Calculated properties

Formula; Space group; Case; measured; Theory; Remark; Result
neodymium sesquitelluride; No. 62; -; volume = 31.72 Å³/atom (153 K, diffraction); PBE; -; volume 33.0 Å^3/atom
KPb2Cl5; P21/c; -; shear modulus = 14.3 GPa (G66, approximate), Young's modulus = 27 GPa (single crystal, E3, along axis 3, approximate); rVV10; -; "orientation-averaged shear modulus G 12.2 GPa; polycrystalline elastic modulus E 32.1 GPa; ν_iso 0.314; elastic constant C11 46.9 GPa; elastic constant C12 23.9 GPa; elastic constant C13 23.6 GPa"
rock-salt yttrium monoantimonide; No. 225; at the r2SCAN+rVV10 geometry; bulk modulus = 66 GPa (NaCl type); RPA; -; compression modulus 74 GPa
D03 triiron aluminide; -; -; saturation moment per atom = 1.3 μB; optB88-vdW; -; net magnetization 1.47 μB/atom
YAG (yttrium aluminum garnet); No. 230; -; electronic permittivity = 3.5 (garnet); RPBE; -; electronic contribution to the dielectric constant 3.62
CsSmGeSe4; No. 19; -; volume = 31.04 Å³/atom (298 K, diffraction); AM05; -; volume 31.9 Å^3/atom
spinel LiTi2O4; Fd-3m; -; -; PBEsol; -; E_f -2.94 eV atom⁻¹
stannite copper cadmium tin selenide; -; -; a = 5.832 Å (tetragonal); PBE+D3; -; "length of lattice vector a 5.834 angstrom; c-axis lattice parameter 11.426 angstrom"
millerite (NiS); R3m; -; NiS (P63/mmc): ordered moment = 1.5 μB (for Ni, just below the first-order magnetic transition); rev-vdW-DF2; -; Ni spin moment 0.00 Bohr magnetons
olivine-type beryllium aluminum oxide; -; -; band gap = 9.0 eV (approximate value); BLYP; -; calculated band-gap energy 6.16 eV
half-Heusler zirconium nickel stannide; -; -; shear modulus = 85 GPa (half-Heusler, isotropic polycrystal, printed as c44, RUS), Young's modulus = 214 GPa (half-Heusler, polycrystal, PECS sintered, RUS), Poisson's ratio = 0.249 (half-Heusler, polycrystal, hot-pressed); rVV10; -; "orientation-averaged shear modulus G 70.0 GPa; polycrystalline elastic modulus E 175 GPa; ν_iso 0.253; elastic constant C11 222 GPa; elastic constant C12 66.4 GPa; elastic constant C13 66.4 GPa"
Fe2As; P4/nmm; -; -; r²SCAN; in its own antiferromagnetic order; net magnetization 0.00 μB/atom
Lu5Sn3; No. 193; -; -; r²SCAN; -; "length of lattice vector a 8.704 angstrom; c-axis lattice parameter 6.355 angstrom"
Bi2O2Se; I4/mmm; -; a = 3.89 Å (body-centred tetragonal layered, X-ray diffraction); PBE+D3; -; "length of lattice vector a 3.890 angstrom; c-axis lattice parameter 12.195 angstrom"
trigonal elemental selenium; No. 154; -; a = 4.366, c = 4.954 Å (hexagonal A8); r2SCANh; -; "length of lattice vector a 4.587 angstrom; c-axis lattice parameter 4.938 angstrom"
potassium tetrasilicate; No. 176; -; -; revPBE+D3; -; calculated minimum vertical gap between the valence and conduction bands 5.26 eV
tetragonal palladium(II) sulfide; -; -; a = 6.429, c = 6.608 Å (PdS type, tP16); AM05; -; "length of lattice vector a 6.404 angstrom; c-axis lattice parameter 6.575 angstrom"
Rb2AgVS4; No. 70; -; a = 5.82, b = 13.359, c = 23.184 Å (diffraction, on the paper's own axes); r2SCAN0; -; "length of lattice vector a 5.858 angstrom; b 13.461 angstrom; c-axis lattice parameter 23.213 angstrom"
manganese thiophosphate; No. 12; -; -; revTPSS; it relaxed far from the starting structure; volume 25.5 Å^3/atom
antifluorite dimagnesium plumbide; -; -; a = 6.836 Å (antifluorite, 298 K); vdW-DF3-opt2; -; length of lattice vector a 6.867 angstrom
chalcopyrite silver aluminum diselenide; No. 122; -; band gap = 2.55 eV (chalcopyrite); B3LYP; -; calculated minimum vertical gap between the valence and conduction bands 2.49 eV
rock-salt europium(II) selenide; No. 225; -; -; B3LYP; -; calculated minimum vertical gap between the valence and conduction bands 1.77 eV
Cs4Ge(P2Se6)2; No. 29; -; -; r2SCAN0; -; E_f -0.73 eV atom⁻¹
strontium gallium sulfide; No. 70; -; band gap = 4.4 eV (orthorhombic); LAK; -; calculated band-gap energy 3.43 eV